CdGeI4 (space group No. 6), freestanding sheet, 1 layer / DFT (LDA) / ionisation energy: 5.79 eV
stannic oxide (SnO2) (space group No. 87), (100) surface, 10.7 Å film / PBEsol+D3(BJ) / ionisation energy: 7.17 eV; vs observed: SnO2 (P42/mnm): ionisation energy = 8.6 eV
indium(III) antimonide (InSb), (110)-oriented film, about 9 Å thick, with As for the outermost Sb / DFT-PBE / ionisation energy: 4.69 eV
Cu2ZrWO6 (space group No. 148), (11-20) surface, 5.2 Å film / DFT-PBEsol / ionisation energy: 5.65 eV
BiSbS3 (space group P21/m), sheet, 2 layers / PBE+D3(BJ) / ionisation energy: 5.85 eV
ordered Sc0.5In0.5N (space group No. 123), (110) surface, 11.4 Å film / DFT-PBEsol / ionisation energy: 3.87 eV
PbSnSSe (space group R3m), (11-20) surface, 8.4 Å film / DFT (r2SCAN) / ionisation energy: 4.60 eV
dicalcium stannate (Ca2SnO4) (space group No. 55), (010) surface, 4.8 Å film / DFT-PBEsol / ionisation energy: 4.77 eV
TiSSe (space group No. 160), freestanding sheet, 1 layer / PBE+D3(BJ) / ionisation energy: 6.17 eV
Cd5SSe4 (space group R3m), (11-20) surface, 4.3 Å film / DFT-PBE / ionisation energy: 5.81 eV
trirutile MgBi2O6, (100) surface, 4.9 Å film / LAK / ionisation energy: 8.18 eV
2H-copper(I) gallium oxide, (11-20) surface, 7.4 Å film / DFT-PBEsol / ionisation energy: 4.82 eV
w-BN (space group P63mc), (11-20) surface, 7.6 Å film / DFT-PBEsol / ionisation energy: 6.67 eV
chromium(III) bromide (CrBr3) (space group No. 148), freestanding sheet, 2 layers / SCAN / ionisation energy: 7.05 eV
4H-tin(IV) sulfide, freestanding sheet, 4 layers / PBE+D3(BJ) (remark: doubtful) / ionisation energy: 6.60 eV; vs observed: SnS2 (P-3m1): ionisation energy = 6.54 eV
TiCrBr5Cl, freestanding sheet / DFT-PBE / ionisation energy: 4.96 eV
tungsten disulphide (WS2) (space group No. 194), freestanding sheet, 2 layers / hybrid DFT (HSE06) / ionisation energy: 5.69 eV; vs observed: WS2 (R3m): ionisation energy = 5.74 eV (film, 1 layer)
CsKBr2 (space group R-3m), (11-20) surface, 7.4 Å film / HSE06@PBE / ionisation energy: 6.11 eV
ordered Ga0.5Al0.5N (space group No. 26), (010) surface, 5.4 Å film / DFT-PBEsol / ionisation energy: 5.87 eV
Ga2AlAs3 (space group No. 156), (11-20) surface, 10.0 Å film / r²SCAN+rVV10 / ionisation energy: 5.34 eV
lithium chloride (LiCl), (10-10)-oriented film, about 14 Å thick, with I for the outermost Cl / DFT-PBE / ionisation energy: 5.69 eV
HfZr2Se6 (space group No. 12), freestanding sheet, 2 layers / DFT (LDA) / ionisation energy: 5.65 eV
WMo2S4Te2, freestanding sheet / PBE+rVV10L / ionisation energy: 5.19 eV
platinum(IV) selenide (PtSe2), freestanding sheet / DFT (r2SCAN) / ionisation energy: 6.00 eV
Sb2Se2Te, freestanding sheet, under +1.5% of biaxial strain in its plane / DFT-PBE (remark: doubtful) / ionisation energy: 5.11 eV
MgCoF4 (space group No. 65), (010) surface, 6.6 Å film / DFT-PBEsol / ionisation energy: 5.34 eV
Al2O3 (space group Pbcn), (010) surface, 7.2 Å film / optB88-vdW / ionisation energy: 6.69 eV
magnesium metasilicate (MgSiO3) (space group No. 12), (100) surface, 20.7 Å film / DFT-PBE / ionisation energy: 6.48 eV
potassium hexafluorotitanate(IV) (K2TiF6) (space group No. 164), (10-10) surface, 4.9 Å film / DFT-PBEsol / ionisation energy: 7.23 eV
GeSb2Se2Te2 (space group No. 160), freestanding sheet, 2 layers / DFT (LDA) (remark: doubtful) / ionisation energy: 4.77 eV
Cs4CdAsP (space group No. 160), (11-20) surface, 6.2 Å film / HSE06@PBE / ionisation energy: 2.03 eV
Te8Se (space group No. 5), (100) surface, 11.1 Å film / DFT-PBEsol / ionisation energy: 4.79 eV